Calculations on PbLu2S4 in Pnma with DFT-HSE06 yield a calculated E<sub>g</sub> of 2.90 eV.
Calculations on CeGaSbO<sub>6</sub> in P312, trigonal with DFT-r2SCAN yield a modulus of rigidity (G) of 69 GPa and a modulus of elasticity of 183 GPa.
Calculations on Bi2MgTe4 in R-3m with rev-vdW-DF2 yield a calculated E<sub>g</sub> of 0.55 eV.
Calculations on Dy<sub>3</sub>BiO<sub>3</sub> in C2/m, monoclinic with DFT-HSE06 (remark: 4f levels left out) yield a calculated E<sub>g</sub>^dir of 1.14 eV.
Calculations on Zr<sub>4</sub>AlC<sub>2</sub> in Cmcm, orthorhombic with DFT-r2SCAN yield a cell volume per atom of 16.7 Å³ per atom.
Calculations on Ba<sub>5</sub>SbTe<sub>2</sub>I<sub>2</sub> in C2/m, monoclinic (start: r²SCAN) with G₀W₀@r²SCAN yield a Fermi-level renormalisation factor Z from single-shot GW on r²SCAN of 0.658, a band narrowing at E<sub>F</sub> from r2SCAN to G0W0 of -4 % and a r2SCAN+G0W0 occupied QP bandwidth of 0.54 eV.
With DFT-PBEsol, we obtain for 211 MAX phase Ti<sub>2</sub>AlC a bulk modulus K of 146 GPa. In the lab, it shows a bulk modulus of 139.6 GPa (polycrystal, 298 K, resonant ultrasound spectroscopy).
With r²SCAN, with independent particles, we obtain for Sc<sub>2</sub>IrO<sub>6</sub> in P4<sub>2</sub>/mnm, tetragonal (gap: own, wavelength: 365, period: 100, width: 30, height: 150) a refractive index n of the film at 365 nm of 1.55 and an imaginary part of the film's refractive index at 365 nm of 0.61.
With DFT-HSE06, we obtain for wolframite-type ScNbO4 in P2/c a calculated E<sub>g</sub>^dir of 5.17 eV. In experiments on it, the band gap is 4.8 eV (monoclinic wolframite-type, powder, UV-vis diffuse reflectance).
Calculations on ordered Mg<sub>0.5</sub>Hg<sub>0.5</sub>Te in R3m, rhombohedral with r²SCAN+rVV10 yield a phonon thermal conductivity κ<sub>ph</sub> in the direction where it is highest, from the Boltzmann equation with r2SCAN at 300 K of 1.77 W/(m·K).
With DFT-r2SCAN, we obtain for Al<sub>2</sub>Ti<sub>7</sub>O<sub>15</sub> in C2/m, monoclinic (remark: the magnetic order is undecided) a maximum local magnetic moment of 0.40 μB, a magnetic polarization J of 0.15 T, an abs((N_↑ − N_↓)/(N_↑ + N_↓)) at E<sub>F</sub> of 89 % and a magnetic energy difference ΔE = E<sub>other</sub> − E<sub>FM</sub> (lowest-energy other order) of 2 meV per magnetic atom.
Calculations on Ba<sub>3</sub>ZnO<sub>4</sub> in R-3c, rhombohedral with PBEsol, with HSE06's band energies yield a share of electron resistivity from LA and TA phonon scattering (nearest 5%) of 0.00 %, an electron momentum scattering time of 7 fs, an electron mobility μ<sub>e</sub> along the most favorable axis, from full electron–phonon matrix elements of 14 cm²/(V s), a thermopower magnitude at an electron density of 10¹⁸ cm⁻³ from the same model of 510 μV K⁻¹, an electron density-of-states effective mass (HSE06) of 1.69 m_0 and an electron mobility perpendicular to the c axis in a tetragonal, trigonal or hexagonal crystal of 14 cm²/(V s).